Computed values

Calculations on HgZn3TeSe3 (space group #6) with GGA-PBEsol yield a mean electron mass of 0.05 electron masses.

Calculations on HfTiN2S (space group #107) with PET-OMAD-S (machine-learned potential) yield a lowest optical phonon at the zone centre (negative if imaginary) of 58.89 cm⁻¹.

Calculations on CaPtN (space group #123) with GGA-PBEsol yield a resistivity times mean free path, ρλ (mean over directions) of 11.95 10⁻¹⁶ Ω m², a resistivity times mean free path, ρλ (in the basal plane) of 90.48 10⁻¹⁶ Ω m², a resistivity times mean free path, ρλ (along c) of 4.367 10⁻¹⁶ Ω m², a Poisson's ratio (Hill average) of 0.282, a longitudinal speed of sound in a polycrystal of 4.765 km/s and a transverse speed of sound in a polycrystal of 2.626 km/s.

With HSE06+BSE, we obtain for Ca2CdTeO6 (space group #146) a refractive index at 589 nm with excitons of 2.011.

Calculations on Ti3MoAl2 (space group #164) with MS-PBEl yield a volume of 16.1 Å³ per atom.

With rVV10, we obtain for Nb3MoS5Se3 (space group P3m1) (remark: without LO-TO splitting) a top optical phonon of 408 cm⁻¹.

With HSE06 hybrid DFT, we obtain for tungsten diboride (WB2) (space group #166) a density of states within about 0.2 eV of the Fermi level of 0.252 states/eV per atom.

With HSE06 hybrid DFT, we obtain for Ag2In2SeS3 (space group #5) (+1.5% biaxial strain in the (001) plane) a lowest optical phonon at the zone centre (negative if imaginary) of 37.29 cm⁻¹.

Calculations on SrCaO2 (space group #141) (-3% uniaxial strain along [110]) with GGA-PBEsol yield a static permittivity of 21.4.

With HSE12s, we obtain for HfMnPt2 (space group #139) a volume of 16.6 Å³ per atom.

Calculations on TaZrVN3 (space group #143) with GGA-PBEsol yield a bulk modulus of 270 GPa.

Calculations on RbAgS (space group #194) with PET-OMAD-S (machine-learned potential) yield an energy of formation of -0.65 eV per atom.

With optB86b-vdW, we obtain for AgCuZn2 (space group #59) a volume of 14.3 Å³ per atom.

With HSE06 hybrid DFT, we obtain for 2H-gallium antimonide a calculated band gap of 0.71 eV. In experiments on GaSb (P63mc), the band gap is 0.84 eV (nanostructure, monochromated valence EELS onset).

With r2SCAN-L, we obtain for Rh2CuAl9 (space group #164) a volume of 14.4 Å³ per atom.

With HSE06 hybrid DFT, we obtain for Ga3N2As (space group #156) (-2% biaxial strain in the (10-10) plane) a volume of 14.3 Å³ per atom.

With PET-OMat-S (machine-learned potential), we obtain for Na2CaPbCl6 (space group R3) a volume of 28.5 Å³ per atom.

Calculations on MgTiIrAl (space group #216) with PET-OMAD-S (machine-learned potential) yield a shear modulus (Hill average) of 59.11 GPa, a Young's modulus (Hill average) of 156.5 GPa, an elastic constant C11 of 183.5 GPa, an elastic constant C12 of 130.7 GPa, an elastic constant C44 of 100.5 GPa and a Poisson's ratio (Hill average) of 0.324.

With GGA-PBEsol, we obtain for Au3AsSe4 (space group I-42m) an elastic constant C33 of 75.43 GPa, an elastic constant C44 of 18.23 GPa, a highest zone-centre vibration of the computed cell of 195.3 cm⁻¹, a Poisson's ratio (Hill average) of 0.421, a longitudinal speed of sound in a polycrystal of 3.244 km/s and a transverse speed of sound in a polycrystal of 1.200 km/s.

With GGA-PBEsol, we obtain for TaWIr10 (space group #12) a density of states within about 0.4 eV of the Fermi level of 0.638 states/eV per atom, a shear modulus (Hill average) of 226.0 GPa, a Young's modulus (Hill average) of 562.9 GPa, a Poisson's ratio (Hill average) of 0.245, a longitudinal speed of sound in a polycrystal of 5.514 km/s and a transverse speed of sound in a polycrystal of 3.204 km/s.

Calculations on AlB2N3 (space group #44) with GW (G0W0 from r2SCAN) yield a calculated band gap of 4.64 eV.

Calculations on Pt2NiSi6 (space group #164) with r2SCAN meta-GGA yield a volume of 15.1 Å³ per atom.

With HSE06 hybrid DFT, we obtain for W2PtNi (space group Pmm2) an energy of formation of -0.04 eV per atom.

With SOGGA, we obtain for TaRuIrAl (space group #47) a density of states within about 0.2 eV of the Fermi level of 0.461 states/eV per atom and a mean Fermi velocity of 5.016 10⁵ m/s.

With r2SCAN meta-GGA, we obtain for Zn5S3Se2 (space group #160) (remark: without LO-TO splitting) a top optical phonon of 335 cm⁻¹.

With GGA-PBEsol, we obtain for Ba2InO3F (space group #129) a calculated band gap of 2.26 eV. When it is measured, the band gap is 4.28 eV (powder, diffuse reflectance).

With MACE-MPA-0 (machine-learned potential), we obtain for RbCsNa2SeS (space group #44) a bulk modulus of 22 GPa.

Calculations on PdCu2Sn4 (space group #166) with r2SCAN+SOC yield a calculated band gap of 0.00 eV.

With r2SCAN meta-GGA, we obtain for Ba5RaAs3I3 (space group #8) a highest zone-centre vibration of the computed cell of 136.5 cm⁻¹ and an energy of mixing from Ra2AsI and Ba2AsI in the R-3m structure of 1.689 meV/atom.

Calculations on InGa3P4 (space group Pm) with r2SCAN meta-GGA yield a volume of 21.6 Å³ per atom.

Calculations on Au3ZnAl2 (space group #123) with HISS yield a volume of 15.9 Å³ per atom.

Calculations on Cd4Zn4S5Se3 (space group #156) (on the lattice of Mg4Zn4S5Se3) with r2SCANh yield a calculated smallest direct gap of 1.815 eV.